DFT results

At the r²SCAN+U level, GdFeTiO5 (Pbam, No. 55) shows a density of 6.03 g/cm^3 and a formation energy ΔEcp relative to the most competing phases of 9 meV per atom.
At the r²SCAN+rVV10 level, TaMoSe4 (Pm, No. 6) shows a magnetic moment per atom of 0.00 μB per atom.
According to PBE, Ba3Rh4Sn4 (I-43m, No. 217) has a density of 7.51 g/cm^3, a formation energy ΔEcp relative to the most competing phases of -40 meV per atom, a cohesion energy of 4.35 eV per atom and a density of states at the Fermi level of 0.57 per eV per atom.
According to r²SCAN, YNi4Zn (P-6m2) has a V/N of 13.7 Å3/atom.
At the r²SCAN level, SrTaAsO6 (P-6c2) shows a magnetic moment per atom of 0.00 μB per atom.
At the r²SCAN level, Nb2Fe3Si (P63/mmc) shows a V/N of 13.4 Å3/atom.
According to r²SCAN+rVV10, LaMoN3 (R3c) has a density of 7.08 g/cm^3, a formation energy ΔEcp relative to the most competing phases of -24 meV per atom and a cohesion energy of 6.09 eV per atom.
According to r²SCAN, Si (C2/m) has a heat of formation of 0.10 eV per atom.
According to PBE, Ca4Rh5Pt3 (R-3m, No. 166) has a magnetic moment per atom of 0.00 μB per atom.
At the r²SCAN level, clinopyroxene NaScGe2O6 shows a density of 4.14 g/cm^3, a formation energy ΔEcp relative to the most competing phases of -36 meV per atom and a cohesion energy of 5.42 eV per atom.
At the HSE06 level, Al3HTe4 (Cm, No. 8) (nonmagnetic calculation) shows a calculated smallest direct gap of 1.88 eV and a density of 3.84 g/cm^3.
At the a learned potential, harmonic, on a structure that the potential relaxed and DFT didn't level, Cs2SiIF5 (P-6m2, No. 187) shows a wavenumber of the lowest-lying q = 0 optical phonon computed with an ML potential (negative for an unstable mode) of -69 cm-1, a highest Γ-point phonon frequency without LO-TO splitting (machine-learning potential) of 908 cm-1, a lowest cell-doubling zone-boundary phonon frequency (MLIP, imaginary modes shown as negative) of -68 cm-1, a most negative phonon frequency (MLIP, 0 if no imaginary modes) of -69 cm-1 and a highest phonon wavenumber calculated with a machine-learning force field of 951 cm-1.
According to r²SCAN, CuNi(OH)2F2 (Fdd2, No. 43) has a V/N of 8.6 Å3/atom.
According to optB86b-vdW, H3Br3O2 (P1, No. 1) has a magnetic moment per atom of 0.00 μB per atom.
According to r²SCAN+rVV10, NaTe (P42/mnm) has a bulk modulus K of 16 GPa.
At the PBE level, La2Cr3Au9 (P-4m2, No. 115) shows a density of 13.23 g/cm^3, a cohesion energy of 3.82 eV per atom and a density of states at the Fermi level of 0.61 per eV per atom.
At the r²SCAN level, NaGaTi2O6 (Amm2) shows a calculated electronic band gap of 3.14 eV.
According to r²SCAN, La2IrAu3Ga4 (P-4m2, No. 115) has a calculated electronic band gap of 0.00 eV.
According to r²SCAN, Ba6Cr5SiO16 (R3) has a heat of formation of -2.80 eV per atom.
At the r²SCAN+rVV10 level, Rb7Br9 (Pccm, No. 49) shows a heat of formation of -1.74 eV per atom.
According to PBEsol, V4FeGe3 (P-31m) has a highest magnetic moment on any atom of 1.06 μ_B, a saturation magnetic polarisation Js of 0.00 T, an absolute value of the spin polarization at EF of 0.0 % and a lowest energy among non-FM spin configurations, referenced to FM of -20 meV per magnetic atom.
According to the RPA on formation and cohesion (on PBEsol's orbitals), Ni3In2 (P63/mmc, No. 194) (remark: from fcc In) has a formation energy in the random phase approximation of -0.16 eV per atom.
According to r²SCAN, potassium metagermanate (Cmc21, No. 36) has a magnetic moment per atom of 0.00 μB per atom.
According to PBE, Na2FeNbO6 (P21/c, No. 14) has a density of 4.44 g/cm^3, a formation energy ΔEcp relative to the most competing phases of 91 meV per atom, a cohesion energy of 5.12 eV per atom and a density of states at the Fermi level of 0.05 per eV per atom.
According to r²SCAN, TiMnBN (Cmcm) has a density of 5.95 g/cm^3, a formation energy ΔEcp relative to the most competing phases of 35 meV per atom, a cohesion energy of 5.89 eV per atom and a density of states at the Fermi level of 0.30 per eV per atom.
At the HSE06 under pressure (with r²SCAN's cells and pressures) level, Tl2CdGeSe4 (I-42m, No. 121) shows a HSE06 hydrostatic gap deformation potential ∂Eg/∂ln V of 3.13 eV, a derivative of the minimum direct HSE06 bandgap with respect to ln V of 3.13 eV and an absolute value of the hydrostatic deformation potential of the HSE06 band gap of 3.13 eV.
According to rev-vdW-DF2, CsAg2AuTe2 (P1) has a magnetic moment per atom of 0.00 μB per atom.
According to PBE, CsFeS2 (Immm, No. 71) has a V/N of 29.8 Å3/atom. In experiments on it, the volume is 28.79 Å³/atom (diffraction).
According to r²SCAN+U, GdCu3Fe4O12 (Im-3) has a heat of formation of -1.60 eV per atom.
At the r²SCAN level, Na2TiO2S (C2/c, No. 15) shows a heat of formation of -2.29 eV per atom.
At the r²SCAN+U level, calcium chromite spinel shows a density of 4.21 g/cm^3. Experimentally, CaCr2O4 (phase not stated) has a density of 4.8 g/cm³ (pycnometry).
According to r²SCAN+rVV10, Mn(NH3)Te (P21/m, No. 11) has a density of 3.16 g/cm^3 and a cohesion energy of 3.42 eV per atom.